{"formula": "AgCd2GaO4", "sg": "Fmm2", "xc": "r2SCAN", "average DOS within approximately ±0.4 eV of the Fermi level [states/eV per atom]": 0.245}
{"formula": "Ca2ScAgS4", "sg": "P2/m", "case": "-1.2% [100] uniaxial strain", "xc": "GLLB-SC", "directional harmonic mean hole mass ⟨1/mh*⟩⁻¹ [m0]": 0.662}
{"formula": "β-MnO2", "case": "biaxially strained by +1.5% in the (001) plane, cell otherwise fixed", "xc": "HISS", "theoretical lowest direct bandgap [eV]": 2.348, "maximum atom-resolved spin moment [μB]": 2.598, "expt.": "unstrained MnO2 (P42/mnm): band gap = 0.26 eV (powder), ordered moment = 2.34 μB (for Mn)"}
{"formula": "SiTe2", "sg": "P6_3/mmc", "xc": "BEEF-vdW", "energy difference ΔE with respect to the octahedral 1T phase [meV/atom]": 219.8}
{"formula": "Ba2Li6In", "sg": "P-3m1", "case": "uniaxial strain ∥ [0001]: +3%, transverse dimensions constant", "xc": "LDA", "remark": "doubtful: the k-mesh, or the interpolation on it, may be too coarse", "average DOS within approximately ±0.2 eV of the Fermi level [states/eV per atom]": 0.606, "total energy per atom referenced to zero strain [meV/atom]": 1.571, "uniaxial stress (+ tensile, − compressive) [GPa]": 0.741}
{"formula": "S", "sg": "Cmcm", "xc": "HSE06+D3", "theoretical lowest direct bandgap [eV]": 2.056, "median optical transition energy [eV]": 4.549}
{"formula": "ZrGa2-type TiAl2", "case": "biaxial ε∥ = +0.75%, (100) plane", "xc": "HSE06", "theoretical bandgap energy [eV]": 0.00}
{"formula": "Hf2MoPb", "sg": "P4/mmm", "xc": "r2SCAN", "average DOS within approximately ±0.2 eV of the Fermi level [states/eV per atom]": 0.420, "Fermi-surface average of vF [10⁵ m/s]": 4.734, "isotropic shear modulus μ (Hill approximation) [GPa]": 49.63, "VRH Young's modulus [GPa]": 132.5, "elastic stiffness constant C11 [GPa]": 205.4, "elastic stiffness constant C12 [GPa]": 118.8}